DFT results

## rhombohedral bismuth [No. 166]
vdW-DF results
remark: without LO-TO splitting
maximum zone-center phonon frequency (no LO-TO splitting): 112 cm^-1
measured: highest zone-centre phonon = 98 cm⁻¹ (rhombohedral (A7), Raman)

## CV$_{2}$ [No. 164], (0001)-plane biaxial strain: +2.25%, cell clamped out of plane
GGA-PBEsol results
remark: without LO-TO splitting
maximum zone-center phonon frequency (no LO-TO splitting): 670 cm^-1

## NiAs-type CrTe [P63/mmc]
GGA-PBEsol results
remark: without LO-TO splitting
maximum zone-center phonon frequency (no LO-TO splitting): 229 cm^-1

## B4PAs2Sb [R3m]
PET-MAD-S 1.6 (machine-learned potential) results
remark: without LO-TO splitting
maximum zone-center phonon frequency (no LO-TO splitting): 746 cm^-1

## ZrSi$_{3}$C$_{4}$ [No. 160]
PET-OMAD-S+D3(BJ) (machine-learned potential) results
remark: without LO-TO splitting
maximum zone-center phonon frequency (no LO-TO splitting): 860 cm^-1

## ScNbO4 [P-4m2]
DFT-LDA results
remark: without LO-TO splitting
maximum zone-center phonon frequency (no LO-TO splitting): 676 cm^-1

## Zn$_{2}$SSe [No. 156]
GGA-PBE results
remark: without LO-TO splitting
maximum zone-center phonon frequency (no LO-TO splitting): 285 cm^-1

## BaZn$_{2}$PAs [No. 156]
MACE-MPA-0 (machine-learned potential) results
remark: without LO-TO splitting
maximum zone-center phonon frequency (no LO-TO splitting): 248 cm^-1

## BaTiO$_{2}$S [No. 25]
GGA-PBEsol results
remark: without LO-TO splitting
maximum zone-center phonon frequency (no LO-TO splitting): 760 cm^-1

## β-Sn3N4 [P63/m]
PET-MAD-S 1.6 (machine-learned potential) results
remark: without LO-TO splitting
maximum zone-center phonon frequency (no LO-TO splitting): 756 cm^-1

## Sn2Ge3Te5 [C2/m]
MACE-MPA-0 (machine-learned potential) results
remark: without LO-TO splitting
maximum zone-center phonon frequency (no LO-TO splitting): 137 cm^-1

## Cs2TiCl3Br3 [R3m]
GGA-PBEsol results
remark: without LO-TO splitting
maximum zone-center phonon frequency (no LO-TO splitting): 319 cm^-1